Simulation summary

1. ordered PdTe₀.₅Se₀.₅S (P2₁, no. 4), at 8 GPa: r²SCAN density of states within about 0.4 eV of the Fermi energy 0.524 states/eV per atom
2. ordered In₀.₅Al₀.₅As₀.₂₅Sb₀.₇₅ (Pmm2, no. 25): r²SCAN theoretical bandgap energy 0.72 eV
3. tetragonal lead titanate, -1% biaxial strain in the (110) plane: GGA-PBEsol minimum optical phonon frequency ω_min at the Γ point (imaginary modes negative) 84.83 1/cm, ⟨ε_∞⟩ 7.319, static refractive index n(0) averaged over directions 2.705; vs measured: unstrained PbTiO3 (P4mm): electronic permittivity = 6.25, refractive index = 2.668 (ceramic, at 633 nm)
4. wolframite-type scandium niobate, -2% biaxial strain in the (001) plane: GGA-PBEsol E_strained − E_unstrained 9.290 meV atom⁻¹, average of the two in-plane principal stresses (tension taken as positive) -6.244 GPa
5. CuCd₂GaS₄ (copper cadmium gallium sulfide) (I4̄2m, no. 121): r²SCAN minimum optical phonon frequency ω_min at the Γ point (imaginary modes negative) 63.86 1/cm
6. As (Pm-3m): MACE-MPA-0 (machine-learned potential) volume 20.2 Å³/atom; vs measured: As (R-3m): volume = 21.33 Å³/atom (78 K, diffraction)
7. MnI₂ (manganese(II) iodide), atomically thin sheet: GGA-PBE CBM depth below vacuum 4.28 eV
8. ZnWO₄ (zinc tungstate) (P2/c, no. 13), -0.75% uniaxial strain along [100]: GGA-PBEsol volume 10.9 Å³/atom; vs measured: unstrained ZnWO4 (P2/c): volume = 11.03 Å³/atom (diffraction)
9. MnSe (manganese selenide) (P6₃/mmc, no. 194): revPBE (remark: not the ground state; doubtful: it relaxed to a cell whose proportions differ from the given one's by over 8%) minimum optical phonon frequency ω_min at the Γ point (imaginary modes negative) 92.60 1/cm
10. BiVS4 (P-6m2), spins alternating (0001) planes: GGA-PBE density of states within about 0.4 eV of the Fermi energy 0.766 states/eV per atom, maximum site-projected spin moment 0.000 μ_B
11. BiSbTe₃ (R3m, no. 160), +1.5% uniaxial strain along [11-20], other dimensions held: DFT-LDA E_strained − E_unstrained 1.832 meV atom⁻¹, axial stress under uniaxial loading (tensile positive) 1.190 GPa
12. Mg6SeSTe4 (P3): r²SCAN m_e* 0.23 m₀
13. Al2SeS (P3m1): MACE-MPA-0+D3(BJ) (machine-learned potential) enthalpy of formation -0.77 eV per atom
14. ZnSeO₄ (zinc selenate) (P2/c, no. 13): GGA-PBE (remark: doubtful) hole eff. mass (directional harmonic avg.) 1.376 m₀
15. ZrGeO₄ (zirconium germanate) (I4̄m2, no. 119): r²SCAN minimum optical phonon frequency ω_min at the Γ point (imaginary modes negative) 155.3 1/cm
16. BiSbSe₂Te, atomically thin sheet: DFT-LDA CBM depth below vacuum 4.93 eV
17. Fe-Ni compound Fe₇Ni (C2/m, no. 12), -0.8% uniaxial strain along [100]: GGA-PBE volume 11.6 Å³/atom
18. K₂AuAlI₆ (potassium gold aluminum iodide) (P4/mmm, no. 123): GGA-PBE volume 39.5 Å³/atom
19. Ta-Nb-Co compound Ta₂NbCo₉ (P3̄m1, no. 164), -1.5% uniaxial strain along [11-20]: r²SCAN length of lattice vector a 5.092 Å, c 6.257 Å, calculated density 11.76 g/cm3, mean nearest-neighbour (NN) spacing 2.508 Å, min. Nb–1NN distance 2.509 Å, first-shell Nb bond distance (max.) 2.549 Å
20. KBiTe₂ (potassium bismuth telluride) (R3̄m, no. 166), +0.8% biaxial strain in the (0001) plane: GGA-PBE minimum optical phonon frequency ω_min at the Γ point (imaginary modes negative) 59.33 1/cm
21. zincblende indium phosphide (F4̄3m, no. 216), -2% biaxial strain in the (001) plane: GFN1-xTB (tight binding) E_strained − E_unstrained 5.297 meV atom⁻¹, average of the two in-plane principal stresses (tension taken as positive) -1.621 GPa
22. ordered CdHf₀.₅Ti₀.₅O₃ (R3, no. 146), +2% biaxial strain in the (0001) plane, other dimensions held: GGA-PBEsol mean nearest-neighbour (NN) spacing 2.038 Å, min. Cd–1NN distance 2.243 Å, first-shell Cd bond distance (max.) 2.477 Å
23. Ni₉Sn₂Sb (nickel tin antimonide) (I4/mmm, no. 139), +1.5% uniaxial strain along [100]: GGA-PBE (remark: doubtful: the average over energy may be far from the value at the Fermi level itself, and can even change the other way) density of states within about 0.4 eV of the Fermi energy 0.869 states/eV per atom
24. ZrBr₃ (zirconium tribromide) (P6₃/mcm, no. 193), +2.4% biaxial strain in the (11-20) plane: r²SCAN+D3(BJ) E_strained − E_unstrained 5.428 meV atom⁻¹, average of the two in-plane principal stresses (tension taken as positive) 1.200 GPa